DFT-PBEsol predicts that Pt3Cd3In2 (Pmm2) has an energy of formation of -0.19 eV/atom.

DFT-PBE gives MnFeNi6 (P4/mmm) ([001] axis strained uniaxially by +1.6%) a mean transverse strain of -0.548 %.

CHGNet 0.3.0+D3(BJ) (machine-learned potential) predicts that InS (C2/m) (+2% (010) biaxial strain) (remark: doubtful: it relaxed to a cell whose proportions differ from the given one's by over 8%) has a volume of 23.7 Å³/atom. Experiment gives unstrained InS (Pnnm) a volume of 23.29 Å³/atom (diffraction).

PET-OMAD-S (machine-learned potential) predicts that CSi2N4 (P21/m) has a bulk modulus of 261 GPa.

DFT-PBE gives LiBaTiH6 (F-43m) a volume of 13.7 Å³/atom.

PBEsol+D3(BJ) gives a two-dimensional crystal of InSb3Se6 (remark: doubtful: it includes the strain energy of another functional's geometry) an energy of formation of -0.20 eV/atom.

DFT-PBE gives SnC7 (P-43m) (remark: without LO-TO splitting) a top optical phonon of 1149 cm-1.

DFT-PBE gives ordered Mg0.25Cd0.75Te (Amm2) a volume of 35.8 Å³/atom.

PET-OMAD-S (machine-learned potential) gives Ti2W2AlC3 (P3m1) ([0001] axis strained uniaxially by -1%) an energy relative to the unstrained cell of 1.038 meV/atom and a uniaxial stress, positive in tension of -2.803 GPa.

DFT-PBE predicts that L10 NiCu (P4/mmm) (-1.6% (001) biaxial strain) has a mean Fermi velocity of 3.094 10⁵ m/s.

DFT-PBEsol predicts that ordered Cd0.25Zn0.75S (Pm) (-0.8% (100) biaxial strain) has an energy relative to the unstrained cell of 1.299 meV/atom and a mean in-plane stress, positive in tension of -1.093 GPa.

DFT-PBE predicts that YSc2InN4 (I4/mmm) ([110] axis strained by -2.4%, remaining dimensions unchanged) has a mean electron mass of 0.32 m_e.

r²SCAN+rVV10 predicts that SnCO4 (P4/nbm) (remark: doubtful) has a density of states within about 0.4 eV of the Fermi level of 0.050 states/eV per atom.

r²SCAN+SOC gives Ni11Ge2Te4 (P4mm) (2 GPa) a density of states within about 0.4 eV of the Fermi level of 0.679 states/eV per atom.

DFT-PBE predicts that a two-dimensional crystal of ordered In0.5Ga0.5Se (biaxial strain ε_∥ = +1.5%) has a hole mass (harmonic mean over directions) of 2.614 m_e, an energy relative to the unstrained cell of 2.922 meV/atom and a mean in-plane stress, positive in tension of 1.020 N/m.

DFT-PBE predicts that MgAl3B8 (Pmmm) (+3.6% biaxial strain in the (001) plane) has a volume of 9.3 Å³/atom.

PBE+U gives NaAgFe2O3 (P212121) a volume of 13.7 Å³/atom.

MACE-MPA-0 (machine-learned potential) predicts that Hf2Ta3Nb2C7 (I4mm) (remark: without LO-TO splitting) has a top optical phonon of 633 cm-1.

r²SCAN+rVV10 predicts that SnGeCO (P3m1) has a volume of 15.2 Å³/atom.

DFT-PBE predicts that ordered In0.5Ga0.5Sb (P3m1) (-3% (0001) biaxial strain) has a volume of 31.7 Å³/atom.

optB88-vdW predicts that rock-salt GeS (Fm-3m) has a shear modulus (Hill average) of 47.09 GPa, a Young's modulus (Hill average) of 112.7 GPa, an energy relative to the Pnma structure of 55.86 meV/atom, a Poisson's ratio (Hill average) of 0.197, a longitudinal speed of sound in a polycrystal of 5.460 km/s and a transverse speed of sound in a polycrystal of 3.355 km/s.

PET-OMAD-S+D3(BJ) (machine-learned potential) gives zincblende GaSb ([001] axis strained uniaxially by -0.8%) a volume of 27.4 Å³/atom.

PET-OMat-S (machine-learned potential) predicts that B2 NiMn (Pm-3m) (-2% (001) biaxial strain) has a volume of 12.3 Å³/atom. Experiment gives unstrained NiMn (Pm-3m) a volume of 13.23 Å³/atom (diffraction).

DFT-PBE predicts that marcasite-type RuSb2 (Pnnm) (-1.5% biaxial strain in the (100) plane) has an energy relative to the unstrained cell of 6.667 meV/atom and a mean in-plane stress, positive in tension of -3.253 GPa.

DFT-PBE predicts that ScInGaN3 (P-3m1) has a hole mass (harmonic mean over directions) of 0.655 m_e, a shear modulus (Hill average) of 96.64 GPa, a Young's modulus (Hill average) of 247.0 GPa, an elastic constant C11 of 344.2 GPa and an elastic constant C12 of 127.0 GPa.

DFT-PBE predicts that a two-dimensional crystal of WPBr (remark: without LO-TO splitting) has a top optical phonon of 313 cm-1.

DFT-PBEsol gives spinel Y2CdS4 (+0.5% (001) biaxial strain) a mean electron mass of 0.22 m_e.

DFT-PBEsol gives InP (P-6m2) a bulk modulus of 74 GPa. Experimentally, InP (cubic, F-43m) has a bulk modulus of 71 GPa.

DFT-r2SCAN gives ordered Ga0.5Al0.5P (P-4m2) an energy of formation of -0.63 eV/atom.

HSE06@PBE gives Ta2O5 (Cmmm) (-1% biaxial strain in the (100) plane) a computed band gap of 3.94 eV. When unstrained Ta2O5 (phase not stated) is measured, the band gap is 4.0 eV.

DFT-PBEsol gives Ti3MoSi2C6 (C2) (-1% (001) biaxial strain) a density of states within about 0.4 eV of the Fermi level of 0.436 states/eV per atom, an energy relative to the unstrained cell of 1.387 meV/atom and a mean in-plane stress, positive in tension of -1.904 GPa.

DFT-r2SCAN predicts that WPt6Al6 (Cm) (-2% (001) biaxial strain) has a density of states within about 0.4 eV of the Fermi level of 0.389 states/eV per atom.